Li4MoO5 [P-1, #2], H_O center (site 2 of 5), substitution level 1/20 by DD-PBE0 (remark: doubtful) → computed widest band gap in the vicinity of the Fermi level 2.811 eV
3R-CuAlO2, In_Cu center, substitution level 1/7 by DD-RSH-CAM → computed widest band gap in the vicinity of the Fermi level 2.370 eV, computed energy separation between the highest filled and lowest empty states 2.370 eV
MgV2O6 [C2/m], neutral O interstitial, 27-atom cell by DD-r2SCANH → computed widest band gap in the vicinity of the Fermi level 4.814 eV, computed energy separation between the highest filled and lowest empty states 4.814 eV
InGaZnO4 [R3m], B substituting for Zn, 1 in 4 by HSE → computed widest band gap in the vicinity of the Fermi level 2.546 eV, computed energy separation between the highest filled and lowest empty states 0.000 eV [measured: undoped InGaZnO4 (R-3m): band gap = 3.5 eV (single crystal)]
Mg2TaN3 [C2/m, #12], Sn_Ta center, substitution level 1/6 by LDA → computed widest band gap in the vicinity of the Fermi level 1.452 eV, computed energy separation between the highest filled and lowest empty states 0.000 eV
Be2Cd2Zn3S7 [Cm, #8], Al_Zn center (site 3 of 3), substitution level 1/6 by OFR2 → computed widest band gap in the vicinity of the Fermi level 2.015 eV, computed energy separation between the highest filled and lowest empty states 0.000 eV
TiGeO4 [P21212, #18] by HSE → computed widest band gap in the vicinity of the Fermi level 3.860 eV, computed energy separation between the highest filled and lowest empty states 3.860 eV
Mo3VTe8 [P-6m2, #187] by HSE → computed widest band gap in the vicinity of the Fermi level 0.498 eV, computed energy separation between the highest filled and lowest empty states 0.498 eV, maximum site-projected spin moment 1.488 μB
HgCrF6 [R-3, #148], Zn_Hg center, substitution level 1/4 by r2SCAN+rVV10 → computed widest band gap in the vicinity of the Fermi level 1.159 eV, computed energy separation between the highest filled and lowest empty states 0.531 eV
ordered Ba0.5Ca0.5RuO4 [P-1, #2] by HSE → computed widest band gap in the vicinity of the Fermi level 2.443 eV, computed energy separation between the highest filled and lowest empty states 2.443 eV, maximum site-projected spin moment 0.946 μB
ordered CuInS1.5Te0.5 [C2, #5], Ag_Cu center, substitution level 1/8 by PBE0-1/3 → computed widest band gap in the vicinity of the Fermi level 2.544 eV, computed energy separation between the highest filled and lowest empty states 2.544 eV
AlNbO4 [P2, #3], Ta_Nb center (site 2 of 2), x_Ta = 16.7% by HSE → computed widest band gap in the vicinity of the Fermi level 4.806 eV, computed energy separation between the highest filled and lowest empty states 4.806 eV
MgPb3Se2Te2 [R3m], neutral Pb vacancy (site 2 of 3), 32-atom cell by HSE → computed widest band gap in the vicinity of the Fermi level 1.032 eV, computed energy separation between the highest filled and lowest empty states 0.000 eV
wolframite-type MgMoO4 [P2/c], Ag substituting for Mo, 1 in 4 by r²SCAN → computed widest band gap in the vicinity of the Fermi level 1.232 eV, computed energy separation between the highest filled and lowest empty states 0.000 eV [measured: undoped MgMoO4 (C2/m): band gap = 4.97 eV (single crystal, optical absorption edge)]
chalcopyrite-type CuPN2, Ru_Cu center, x_Ru = 10% by GGA-PBEsol (remark: doubtful) → computed widest band gap in the vicinity of the Fermi level 0.456 eV
Zn2SeTe [P3m1], Cl substituting for Te (site 3 of 4), 1 in 12 by HSE → computed widest band gap in the vicinity of the Fermi level 1.502 eV, computed energy separation between the highest filled and lowest empty states 0.000 eV [measured: undoped ZnSe0.5Te0.5 (alloy, F-43m): band gap = 2.12 eV]
LiAg3I4 [I-42m, #121], neutral V_Ag center (site 1 of 2), 32-atom supercell by r²SCAN → computed widest band gap in the vicinity of the Fermi level 2.562 eV, computed energy separation between the highest filled and lowest empty states 0.000 eV
orthorhombic perovskite ScAlO3, Hf_Al center, substitution level 1/8 by optB88-vdW → computed widest band gap in the vicinity of the Fermi level 3.988 eV, computed energy separation between the highest filled and lowest empty states 0.249 eV
3C-SiC [F-43m], O substituting for C, 1 in 27 by r2SCANh → computed widest band gap in the vicinity of the Fermi level 1.973 eV, computed energy separation between the highest filled and lowest empty states 0.590 eV [measured: undoped SiC (β (cubic, diamond-type), F-43m): band gap = 2.2 eV]
Rb2CuF5 [P4/mmm, #123] by HSE → computed widest band gap in the vicinity of the Fermi level 3.791 eV, computed energy separation between the highest filled and lowest empty states 3.585 eV, maximum site-projected spin moment 1.277 μB
In4Se3S [P-3m1], neutral S vacancy, 48-atom cell by r2SCAN+rVV10 → computed widest band gap in the vicinity of the Fermi level 0.693 eV, computed energy separation between the highest filled and lowest empty states 0.693 eV
zincblende MgTe, As_Te center, substitution level 1/16 by BEEF-vdW → computed widest band gap in the vicinity of the Fermi level 2.425 eV, computed energy separation between the highest filled and lowest empty states 0.000 eV [measured: undoped MgTe (zincblende, F-43m): band gap = 3.4 eV (direct, low temperature)]
CsAg3F6 [P1, #1], Hg_Ag center (site 1 of 3), substitution level 1/9 by HSE12s (remark: doubtful) → computed widest band gap in the vicinity of the Fermi level 2.782 eV
HfSeH2 [R-3m, #166], neutral V_H center (10-fold site), 32-atom supercell by HSE06+D3(BJ) → computed widest band gap in the vicinity of the Fermi level 0.340 eV, computed energy separation between the highest filled and lowest empty states 0.000 eV